First-principles data

In2TeSe in R3m; PBE+D4; cell volume per atom: 32.0 Å³ per atom
rhombohedral InSbSeTe₂ in R3m, no. 160, isolated sheet, N = 2 layers; PBE+D3(BJ) (remark: doubtful); E_vac − E_CBM: 4.32 eV
wurtzite AlAs(112̄0) surface, thickness t = 8.1 Å; DFT (PBEsol); E_vac − E_CBM: 3.85 eV; vs lab value: AlAs (zincblende, F-43m): electron affinity 3.5 eV (298 K)
orthorhombic HfIrSi₂(010) surface in Pmn2₁, no. 31, thickness t = 11.5 Å; DFT (PBEsol); DOS within ~0.2 eV of EF: 0.403 states/eV per atom
rhombohedral InGaSe₂ in R3m, no. 160, isolated sheet, N = 2 layers; r2SCAN+D4 (remark: doubtful); E_vac − E_CBM: 4.59 eV
Fe2GeS2Se in Pc, (010) surface, 16.9 Å film; DFT (PBEsol) (remark: doubtful); vacuum work function: 4.34 eV
trigonal SnGeO₄ in P3̄m1, no. 164, neutral Hᵢ, 24-atom simulation cell, with respect to the elemental phases; PBE+D2 (remark: doubtful: it includes the strain energy of another functional's geometry); defect formation enthalpy ΔHf: -0.33 eV
HfSnGe2O8 in I-4, neutral H interstitial, 24-atom cell, from the pure elements; DFT (PBE); defect formation enthalpy ΔHf: 1.46 eV
Li2CdSiO4 in C2221; DFT (PBE); me*: 0.48 m_0
cubic Li₂CdPd in Fm3̄m, no. 225; DFT (PBEsol); cell volume per atom: 14.6 Å³ per atom
rhombohedral InGaAl₂O₆ in R3, no. 146, Ge(Al) (site 2 of 2), 1 in every 8 substituted; MACE-MPA-0 (machine-learned potential); energy of substitution: 4.08 eV
rhombohedral Al₄P₃Sb in R3m, no. 160, neutral V(Al) (site 4 of 4), 32-atom host supercell; r2SCAN+rVV10 (remark: doubtful: the moment doesn't fit the electron count, so bands are partly filled on this k-mesh); total spin moment per cell: 1.222 μB; largest local spin magnetic moment μ_spin: 0.273 μB
θ-Al2O3 in C2/m, (110) surface, 5.7 Å film; PBE+D3(BJ); E_vac − E_CBM: 3.21 eV; vs lab value: Al2O3 (phase not stated): electron affinity 1.92 eV
NiSi, (001)-oriented slab, ~14 Å thick; DFT (PBEsol); unit-cell parameter a: 3.355 Å; b lattice parameter: 5.112 Å; mean NN distance: 2.259 Å; thickness t measured between outermost atomic centres: 12.32 Å
In3GaSb2P2 in Amm2; MACE-MPA-0 (machine-learned potential); longitudinal wave velocity of the polycrystalline aggregate: 3.949 km/s; S-wave velocity of the polycrystalline material: 2.054 km/s; Debye characteristic temperature from elastic data: 220.9 K
tetragonal Al₃PAs₂(100) surface in I4̄m2, no. 119, thickness t = 9.9 Å; DFT (r2SCAN) (remark: doubtful: it includes the strain energy of another functional's geometry); surface energy σ: 0.92 J/m2
tetragonal CsAgF₃ in I4/mcm, no. 140; MS2 (remark: doubtful: it includes the strain energy of another functional's geometry); E_f: -1.79 eV per atom
3R-MoSe₂ in R3m, no. 160; optB88-vdW (remark: doubtful); me*: 0.66 m_0; vs lab value: MoSe2 (1H monolayer, P63/mmc): electron mass 0.8 m_e (monolayer, temperature dependence of Shubnikov-de Haas oscillation amplitude)
cubic CsRbZrCl₆ in F4̄3m, no. 216, neutral V(Cs), 36-atom host supercell; DFT (PBE); average outward displacement of the defect's nearest neighbors: 0.033 Å; displacement d_max of the most displaced host atom: 0.051 Å
cubic La₂O₃ in Ia3̄, no. 206; DFT (PBE); unit-cell parameter a: 11.40 Å; vs lab value: a = 11.4 Å (Mn2O3 type, low-temperature form)
TiSnS4 in Imma, (110) surface, 5.0 Å film; DFT (r2SCAN) (remark: doubtful: it includes the strain energy of another functional's geometry); surface energy σ: 0.34 J/m2
monoclinic BaSrAl₄Ga₄ in C2/m, no. 12; MACE-MPA-0 (machine-learned potential); S-wave velocity of the polycrystalline material: 2.528 km/s; Debye characteristic temperature from elastic data: 297.9 K
trigonal Cd₄S₃Se in P3m1, no. 156; DFT (PBEsol); unit-cell parameter a: 4.172 Å; lattice constant c: 13.61 Å
NiRu3Al4 in Im-3m, Co substituting for Ni, 1 in 4; DFT (r2SCAN) (remark: doubtful); DOS within ~0.4 eV of EF: 0.509 states/eV per atom